DFT results

Q: What does r²SCAN+rVV10 give for Ni₆SiSe₄ (I4/mmm)?
A: The V/N is 16.3 Å3/atom.

Q: What does r²SCAN+U give for Co₃NiZnO₈ (R3m)?
A: The net spin moment is 0.00 Bohr magnetons per atom.

Q: What does DFT (PBE) give for SnBaAg₂S₄ (I222)?
A: The computed band gap is 0.47 eV.
Experiment gives SnBaAg2S4 (I222) a band gap of 1.77 eV (orthorhombic, single crystal).

Q: What does DFT (PBE) give for TlF (I-43m)?
A: The computed band gap is 2.19 eV.

Task: estimate the DFT (r2SCAN) result for UNiGa (P-62m).
Answer: volumetric mass density 11.70 g cm⁻³, formation energy with respect to competing phases -34 meV atom⁻¹, atomization energy per atom 4.72 eV per atom and total density of states (TDOS) at EF 0.51 per eV per atom
Experimentally, it has a density of 11.6 g/cm³ (300 K).

Task: estimate the DFT (r2SCAN) result for LaTe2 (P4/nmm).
Answer: compression modulus 56 GPa

Q: What does r²SCAN+rVV10 give for Ba₂BrF₃ (P-3m1)?
A: The volumetric mass density is 5.30 g cm⁻³ and the atomization energy per atom is 5.26 eV per atom.

Q: What does r²SCAN+rVV10 give for Fr₂CuIrC₆N₆ (Fm-3m)?
A: The volumetric mass density is 4.69 g cm⁻³ and the formation energy with respect to competing phases is 83 meV atom⁻¹.

Task: estimate the DFT (r2SCAN) result for Ru₂NiSr₃O₉ (C2/c).
Answer: ΔEf -2.07 eV per atom

Task: estimate the r²SCAN+rVV10 result for NaBrF₂ (R-3m).
Answer: computed band gap 1.84 eV

Q: What does DFT (r2SCAN) give for the (100) surface of Ca2TiO4 (Fd-3m)?
A: The E_vac − E_VBM is 5.81 eV.

Q: What does DFT (r2SCAN) give for InPd₂LiO₆ (C2/m)?
A: The V/N is 12.3 Å3/atom.

Task: estimate the r²SCAN+rVV10 result for Cd₃AsCl₃ (Pnma).
Answer: net spin moment 0.00 Bohr magnetons per atom

Q: What does DFT (r2SCAN) give for Zn₇Mo (Fm-3m)?
A: The ΔEf is -0.02 eV per atom.

Q: What does HSEsol give for BeLi₂Cl₄ (I-42m)?
A: The ΔEf is -1.79 eV per atom.
In experiments on BeLi2Cl4 (phase not stated), the formation enthalpy is -1.9544 eV/atom (298 K).

Q: What does DFT (r2SCAN) give for InOF (Fddd)?
A: The ΔEf is -2.24 eV per atom.

Task: estimate the PBEsol+DMFT at 600 K, paramagnetic result for RuCrBr₆ (R3) (double counting: following, kelvin: 600).
Answer: largest screened local moment along one axis from paramagnetic DMFT 3.2 Bohr magnetons and max. local √⟨m_z²⟩ (DMFT) 3.37 Bohr magnetons

Task: estimate the DFT (PBE) result for Ni₃CoMg₂ (P6₃/mmc).
Answer: V/N 13.2 Å3/atom

Task: estimate the r²SCAN+rVV10 result for TlAl2F7 (Cmcm).
Answer: modulus of elasticity in shear 39.4 GPa and Young's modulus 96.1 GPa

Q: What does DFT (PBE) give for BiAuSr (P6₃mc)?
A: The volumetric mass density is 8.97 g cm⁻³, the formation energy with respect to competing phases is -72 meV atom⁻¹, the atomization energy per atom is 3.14 eV per atom and the total density of states (TDOS) at EF is 0.05 per eV per atom.

Task: estimate the r²SCAN+U result for Rb₂MoO₆Se (Pnma).
Answer: V/N 17.5 Å3/atom
Experimentally, it has a volume of 17.39 Å³/atom (diffraction).

Q: What does r²SCAN+rVV10 give for Hf2Nb2O9 (Ima2)?
A: The net spin moment is 0.00 Bohr magnetons per atom.

Q: What does DFT (r2SCAN) give for MoW₈Nb (R3m)?
A: The V/N is 16.1 Å3/atom.

Q: What does DFT (r2SCAN) give for K₂CdN₁₂ (C2)?
A: The ΔEf is 0.13 eV per atom.